Calculated properties

Calculations on AlGa3In2P6 (Cm) with PET-MAD-S 1.6 (machine-learned potential) yield a B0 of 74 GPa.
Calculations on AlSb (Cmcm) with PBE+D3(BJ) yield a volume per atom of 22.7 Å³ per atom. Experiment gives AlSb (F-43m) a volume of 28.86 Å³/atom (diffraction).
Calculations on Zn5HgS6 (P3m1) with MACE-MPA-0+D3(BJ) (machine-learned potential) yield a Voigt–Reuss–Hill shear modulus of 26.15 GPa, a Young's modulus E in the Hill approximation of 70.22 GPa, an elastic constant C11 of 110.8 GPa, an elastic constant C12 of 61.04 GPa, an elastic constant C13 of 46.89 GPa and an elastic constant C33 of 139.0 GPa.
Calculations on a nanosheet of ordered BiSbSe0.5S1.5Te with hybrid DFT (HSE06) (remark: doubtful) yield an EA of 4.69 eV.